- monoclinic ordered Cd0.25Zn0.75S0.5Se0.5 (Cm, No. 8), In on the Cd site, 1 in 4: r2SCAN a 13.37 Å, cell parameter along the b axis 3.989 Å, unit-cell edge length c 6.923 Å, average nearest-neighbor distance at the 4-coordinate dopant site 2.639 Å, relative change in mean atomic volume 1.161 %
- Ag5Cu3 (Pmm2), Au substituting for Ag (next to 7 Ag and 6 Cu), 1 in 20: r2SCAN a 2.846 Å, cell parameter along the b axis 5.755 Å, unit-cell edge length c 7.405 Å, average nearest-neighbor distance at the 13-coordinate dopant site 2.815 Å, relative change in mean atomic volume 0.068 %
- BaC2 (C2/c), Y substituting for Ba, 1 in 8: r2SCAN a 7.486 Å, cell parameter along the b axis 4.760 Å, unit-cell edge length c 7.796 Å, average nearest-neighbor distance at the 8-coordinate dopant site 2.743 Å, relative change in mean atomic volume -5.979 %
- tetragonal Nb14SnZn (P4/mmm, No. 123): r2SCAN a 6.625 Å, unit-cell edge length c 6.580 Å
- Cd4SSe2Te (Amm2): r2SCAN a 4.370 Å, cell parameter along the b axis 8.747 Å, unit-cell edge length c 12.35 Å
- V3Mo4 (R-3), Cr substituting for Mo (next to 2 Mo and 6 V), 1 in 16: r2SCAN a 11.47 Å, unit-cell edge length c 5.295 Å, average nearest-neighbor distance at the 8-coordinate dopant site 2.629 Å, relative change in mean atomic volume -0.975 %
- YbB12 (Fm-3m): r2SCAN a 7.463 Å, density 4.837 g/cm^3, mean nearest-neighbour (NN) spacing 1.796 Å, shortest interatomic distance 1.715 Å; vs lab value: a = 7.46 Å (160 K, diffraction), density = 4.825 g/cm³ (X-ray density)
- Zr2AuZn (P4/mmm): r2SCAN a 3.131 Å, unit-cell edge length c 7.748 Å, density 9.721 g/cm^3, mean nearest-neighbour (NN) spacing 2.922 Å, shortest interatomic distance 2.901 Å
- hexagonal NaPZn (P63/mmc, No. 194): r2SCAN a 4.006 Å, unit-cell edge length c 8.582 Å
- tetragonal AlPt4Sc2Si3 (P-4m2, No. 115), Ge on the Si site (8-fold site), 1 in 12: r2SCAN a 3.938 Å, unit-cell edge length c 10.60 Å, average nearest-neighbor distance at the 8-coordinate dopant site 2.665 Å, relative change in mean atomic volume 0.385 %
- tetragonal Ga3NbZr4 (I4/mcm, No. 140), Ta on the Zr site, 12.5% Ta: r2SCAN a 10.71 Å, unit-cell edge length c 5.265 Å, average nearest-neighbor distance at the 15-coordinate dopant site 3.142 Å, relative change in mean atomic volume -1.883 %
- tetragonal AuCuIn2Te4 (I-42m, No. 121), Cd on the In site, 1 in 8: r2SCAN a 6.357 Å, unit-cell edge length c 12.54 Å, average nearest-neighbor distance at the 4-coordinate dopant site 2.824 Å, relative change in mean atomic volume -0.617 %
- trigonal ordered Rb0.5K0.5AgTe (P-3m1, No. 164): HSE06 a 4.818 Å, unit-cell edge length c 10.10 Å, density 4.870 g/cm^3, mean nearest-neighbour (NN) spacing 3.104 Å, shortest interatomic distance 2.782 Å
- monoclinic C3N3Nb2Zr4 (C2/m, No. 12): r2SCAN a 5.638 Å, cell parameter along the b axis 9.693 Å, unit-cell edge length c 5.623 Å
- hexagonal Ag2CO3 (P-6, No. 174): r2SCAN a 9.119 Å, unit-cell edge length c 3.233 Å
- triclinic Au8Ca2Sn (P-1, No. 2): PBEsol a 4.968 Å, cell parameter along the b axis 5.662 Å, unit-cell edge length c 8.420 Å